DFT results

compound & symmetry & case & theory & result & experiment \\
\hline
trigonal TaW₂Mo₂C₅ & P3m1 & - & PET-OMAD-S (machine-learned potential) & C44 208.4 GPa; Poisson's ratio ν_H in the Hill approximation 0.234 & - \\
rock-salt rubidium bromide & Fm-3m & substitutional S impurity at the Br site, 6.25% S doping & WC & net spin magnetization integrated over the cell 1 μ_B; highest spin moment of any atom 0.847 μ_B & - \\
V & Im-3m & - & DFT-PBEsol & density of states N(E) averaged over approximately E_F ± 0.2 eV 1.703 states/eV per atom; mean Fermi velocity ⟨v_F⟩ 4.101 10⁵ m/s & - \\
LiZn & - & (111) film, about 11 Å thick, with Cu for the outermost Li & PBEsol+D3(BJ) & density of states N(E) averaged over approximately E_F ± 0.2 eV 0.381 states/eV per atom & - \\
rhombohedral LiTaO₃ (lithium tantalate) & R-3c & - & SevenNet-0 (machine-learned potential) & ΔH_f -2.73 eV per atom & LiTaO3 (rhombohedral, R3c): formation enthalpy -1416 kJ/mol (powder, 298 K, oxide melt solution calorimetry with thermochemical cycle) \\
orthorhombic MgHgZnTe₃ & Imm2 & (100) face, 4.5 Å thick & DFT-PBE & electron affinity χ 3.30 eV & - \\
monoclinic H₄MgCdO₄ & C2/m & sheet, 1-layer & PET-MAD-S 1.6+D3(BJ) (machine-learned potential) & cleavage energy 0.58 J m-2 & - \\
monoclinic AgAl₃ & C2/m & (010) face, 4.4 Å thick & DFT-PBE & electron work function 4.24 eV & - \\
rhombohedral SnSi₄C₃Ge₂ & R3m & (11-20) face, 7.0 Å thick & DFT-PBE & electron work function 4.54 eV & - \\
MgTiAgTl & - & (110) film, about 10 Å thick, with Pb for the outermost Tl & optB88-vdW & electron work function 4.22 eV & - \\
trigonal Ga₄Al₂P₃As₃ & P3m1 & - & DFT-r2SCAN & unit-cell parameter a 3.922 Å; c-axis lattice parameter 19.40 Å & - \\
hexagonal TaVWN₃ & P-6 & - & DFT-PBEsol & density of states N(E) averaged over approximately E_F ± 0.4 eV 0.548 states/eV per atom & - \\